When fluorite-type cobalt disilicide [Fm-3m] is calculated with DFT-HSE06, the atomic volume is 12.3 Å³ per atom. Measurements on it find a volume of 12.87 Å³/atom (diffraction). When a (001) film of FeRh2Al8 (about 11 Å thick (on the ordered crystal's own axes), with In for the outermost Al) is calculated with SCAN+rVV10 (remark: doubtful), the magnetization M is 0.09 Bohr magnetons per atom. We ran PBEsol+D3 on Zn substituting for Bi in Bi2S3O12 [C2/c] (1 in 4) and found that its cell spin magnetic moment is 1 Bohr magnetons and its highest spin moment of any atom is 0.466 Bohr magnetons. We ran r2SCAN+D3(BJ)-ATM+SOC on Au2PtIrBa6 [R3] and found that its electronic DOS in a window of about ±0.4 eV centered on the Fermi energy is 0.642 states/eV per atom. When Ga7InAsP7 [Pm] (middle pair) is calculated with DFT-r2SCAN (remark: doubtful: the cells may differ in a second way, such as a distortion that only some of them made, so their differences needn't come from the stated change), the defect–defect interaction energy (negative if attractive) is 0.096 eV. When NbW4Mo [C2/m] is calculated with DFT-PBEsol, the electronic DOS in a window of about ±0.2 eV centered on the Fermi energy is 0.410 states/eV per atom, the G_Hill is 142.7 GPa, the isotropic Young's modulus in the Voigt–Reuss–Hill (VRH) scheme is 368.4 GPa, the Poisson's ratio (Hill) is 0.291, the longitudinal wave speed c_L in a polycrystal is 5.479 km s⁻¹ and the transverse sound velocity v_t of the polycrystalline aggregate is 2.976 km s⁻¹. We ran SG4 on a neutral vacant Al site (next to 8 Ag and 4 Al) in Al3Ag5 [Cm] (32-atom cell) and found that its electronic DOS in a window of about ±0.4 eV centered on the Fermi energy is 0.283 states/eV per atom. When Pb2CaTe3 (010) [Immm] (9.6 Å film) is calculated with HSE12, the theoretical E_g^dir is 2.064 eV. We ran DFT (LDA) on Mo substituting for Al (13-fold site) in Al2Fe3Si3 [P-1] (1 in 8) (remark: doubtful: the moment doesn't fit the electron count, so bands are partly filled on this k-mesh) and found that its cell spin magnetic moment is 0.860 Bohr magnetons and its highest spin moment of any atom is 0.256 Bohr magnetons. We ran DFT-r2SCAN on Zr6FeSn2 [P-62m] and found that its lattice constant a is 8.015 Å, its c lattice constant is 3.464 Å, its mass density is 7.244 g/cc, its ⟨d_NN⟩ is 2.823 Å and its mean Zr–neighbor distance (2 nearest neighbors) is 2.799 Å. Experimentally, it has a = 7.994, c = 3.465 Å (polycrystal, powder X-ray diffraction). When Co2NiGe2 (11-20) [P-6m2] (7.7 Å film) is calculated with DFT (LDA) (remark: not the ground state), the magnetization M is 0.33 Bohr magnetons per atom. We ran DFT-r2SCAN on Cl substituting for As in cubic gallium arsenide (1 in 27) and found that its lattice constant a is 5.701 Å, its average distance from the dopant site to its 4 nearest neighbors is 2.707 Å and its relative change in mean atomic volume is 1.832 %.